(101) tetragonal RhPdBi4 surface (space group P4/mmm), 3.9 Å thin film by DFT-PBEsol (remark: doubtful: the k-mesh, or the interpolation on it, may be too coarse) -> density of electronic states g(E) within roughly 0.2 eV on either side of the Fermi level 0.533 states/eV per atom
rhombohedral YAgAl4Ge2 (space group R-3m) by DFT-PBEsol -> density of electronic states g(E) within roughly 0.2 eV on either side of the Fermi level 0.208 states/eV per atom, G_VRH 45.43 GPa, polycrystalline Young's modulus (Hill) 115.5 GPa, elastic modulus C11 150.1 GPa, elastic modulus C12 60.81 GPa, elastic modulus C13 47.52 GPa
hexagonal TiNi2 (space group P63/mmc) by DFT-PBEsol -> enthalpy of formation -0.4 eV per atom
L12 PtCu3, W replacing Pt (W(Pt)), 1 out of 8 by DFT-HSE06 -> ΔE_sub 3.6 eV
tetragonal Zr3RuRh2 (space group P4/mmm), Pd replacing Ru (Pd(Ru)), 1 out of 4 by DFT-PBEsol -> ΔE_sub 0.2 eV
(110) tetragonal magnesium sulfate surface (space group I41/amd), 11.6 Å thin film by HISS -> electron affinity 1.8 eV
Nb4Pd8TlInGa2 (space group Fmmm) by r2SCAN+SOC (remark: doubtful: it includes the strain energy of another functional's geometry) -> enthalpy of formation -0.3 eV per atom
cubic NaMoF6 (space group Fm-3m) by DFT-PBEsol -> atomic volume 18 Å3/atom; vs measured: volume = 17.19 Å³/atom (diffraction)
(010) monoclinic Rb4Hg2O surface (space group C2/m), 8.5 Å thin film by DFT (LDA) (remark: doubtful: the cells may differ in a second way, such as a distortion that only some of them made, so their differences needn't come from the stated change) -> electron affinity 2.0 eV
orthorhombic Zr2CrN3 (space group Immm) by optPBE-vdW -> density of electronic states g(E) within roughly 0.2 eV on either side of the Fermi level 0.309 states/eV per atom, electron spin polarization in an energy window around EF -19.41 %, maximum spin magnetic moment on a single atom 2.514 μ_B
hexagonal CuAuO2 (space group P63/mmc), N replacing O (N(O)), 1 out of 16 by DFT-r2SCAN -> density of electronic states g(E) within roughly 0.4 eV on either side of the Fermi level 0.381 states/eV per atom, electron spin polarization in an energy window around EF -3.00 %, cell spin magnetic moment 11.91 μ_B, maximum spin magnetic moment on a single atom 0.906 μ_B
(100) orthorhombic In3P2As surface (space group Pmn21), 4.2 Å thin film by DFT (LDA) -> electron affinity 3.7 eV
C49-titanium disilicide, Mo replacing Si (Mo(Si)) (12-fold site), 12.5% Mo doping by vdW-DF3-opt1 -> density of electronic states g(E) within roughly 0.4 eV on either side of the Fermi level 0.474 states/eV per atom
triclinic Cs2GeSe4 (space group P-1), neutral Cs vacancy (V(Cs)) (site 1 of 2), 28-atom cell, chemical potentials of the pure elements by DFT-r2SCAN -> E_form 4.0 eV
Y2Cu4Al3Ga (space group Amm2) by PET-OMAD-S (machine-learned potential) (remark: doubtful: the cell and its end members may not have kept one structure) -> mixing energy relative to YCu2Ga2 and YCu2Al2 in the I4/mmm structure -4.459 meV/atom
delafossite copper gallium oxide (space group R-3m), Hg replacing Ga (Hg(Ga)), 14.3% Hg doping by DFT-r2SCAN -> lattice parameter along the a axis 3.049 Å, cell parameter along the c axis 17.20 Å, average bond length at the dopant site (6 nearest neighbors) 2.311 Å, volumetric strain based on volume per atom 5.118 %
CaNi4Sn6 (space group I-42m), (001) surface, 14.0 Å film by GAM -> density of electronic states g(E) within roughly 0.2 eV on either side of the Fermi level 0.435 states/eV per atom
monoclinic Cu2SnTe3 (space group Cm), Ag replacing Cu (Ag(Cu)), 1 out of 10 by DFT-r2SCAN -> density of electronic states g(E) within roughly 0.4 eV on either side of the Fermi level 0.171 states/eV per atom
monoclinic Hg3ZrS2Cl6 (space group P21/c), neutral Zr vacancy (V(Zr)), 48-atom cell, chemical potentials of the pure elements by DFT-HSE06 (remark: doubtful: it includes the strain energy of another functional's geometry) -> E_form 13.2 eV
trigonal Pb4Cd2Se5Te (space group P-3m1), neutral Cd vacancy (V(Cd)), 36-atom cell, chemical potentials of the pure elements by DFT-r2SCAN (remark: doubtful) -> E_form 2.1 eV
MoMn2Al, (110) surface slab, approximately 8 Å thick, with Ga on the outermost Al sites by DFT (LDA) -> density of electronic states g(E) within roughly 0.2 eV on either side of the Fermi level 0.868 states/eV per atom, electron spin polarization in an energy window around EF -31.48 %, maximum spin magnetic moment on a single atom 1.750 μ_B
Mg2Sc3Ag (space group P4/mmm), neutral H interstitial, 24-atom cell, from the pure elements by DFT-PBEsol -> E_form -0.5 eV
Sc4C2F3, B substituting for C in a sheet, 1 in 8 by DFT (LDA) -> density of electronic states g(E) within roughly 0.4 eV on either side of the Fermi level 0.275 states/eV per atom
monoclinic aluminum sulfide (space group C2/m) by DFT-HSE06 -> enthalpy of formation -1.2 eV per atom; vs measured: Al2S3 (P61): formation enthalpy = -172.9 kcal/mol, or -1.5 eV/atom (298 K, combustion microbomb calorimetry)